Ta3CrAl2C2 [P3m1] by HSE06 → single-crystal elastic constant C33 326.6 GPa, single-crystal elastic constant C44 166.9 GPa, Poisson's ratio (Voigt–Reuss–Hill average) 0.240, polycrystalline longitudinal sound velocity 6.028 km/s, S-wave velocity of the polycrystalline material 3.525 km/s, Debye temperature from elastic constants 490.0 K
intermetallic Ni2PdIn2 [P3m1] by PET-OMat-S (machine-learned potential) → single-crystal elastic constant C44 28.91 GPa, Poisson's ratio (Voigt–Reuss–Hill average) 0.366, polycrystalline longitudinal sound velocity 4.072 km/s, S-wave velocity of the polycrystalline material 1.871 km/s, Debye temperature from elastic constants 244.4 K
NiCo6Ge [P-6m2], +1.5% biaxial strain in the (0001) plane, other dimensions held by SevenNet-l3i5 (machine-learned potential) → E_strain 6.524 meV atom⁻¹, average in-plane stress (tensile positive) 6.095 GPa
intermetallic TiNi2Al5 [P2/m] by EAM (force field) → K0 81 GPa
intermetallic MnFe5Ni2 [P4/mmm] by SOGGA → net magnetization 2.10 μB/atom
GeHfMg2O6 [R3], uniaxially strained by +3.6% along [0001], zero transverse strain by HSE06 → computed bandgap 5.64 eV
yttrium palladium zinc silicide Y2Pd3ZnSi4 [P-4m2], (001) plane strained biaxially by +2% by GGA-PBEsol → DOS within ~0.2 eV of EF 0.301 states/eV per atom, E_strain 5.342 meV atom⁻¹, average in-plane stress (tensile positive) 2.681 GPa
intermetallic Cu5Al4 [I4/mmm], -1% [100] uniaxial strain by r²SCAN → lattice parameter c 3.757 Å, density ρ 6.118 g/cc, mean NN distance 2.535 Å, distance from copper to the closest atom in its first coordination shell 2.491 Å, maximum first-shell bond length around copper 2.641 Å, mean transverse normal strain 0.367 %
Ga2BNAs2 [P3m1] by PET-OMat-S (machine-learned potential) → ΔEf -0.03 eV/atom
Ca2CuO3 (dicalcium cuprate) [Immm] by GGA-PBEsol → average volume per atom 12.2 Å^3/atom; vs measured: volume 12.56 Å³/atom (diffraction)
Ti2TaMo5 [P4/mmm] by MACE-MPA-0 (machine-learned potential) → K0 211 GPa
intermetallic Y4Ag3Zn [P4/mmm], (001) plane strained biaxially by +1% by r²SCAN → perpendicular strain ε⊥ along the (001) normal -1.056 %
niobium chromium nitride NbCrN [P4/nmm], (100) plane strained biaxially by +1.6% by revTPSS → DOS within ~0.2 eV of EF 0.370 states/eV per atom
intermetallic SrCd3Au4 [P3m1] by GGA-PBEsol → ΔEf -0.27 eV/atom
intermetallic Ta2Cr [I4/mmm] by GGA-PBEsol → K0 223 GPa
Cu2HgSeSnTe3 [Ama2] by vdW-DF-cx → computed bandgap 0.00 eV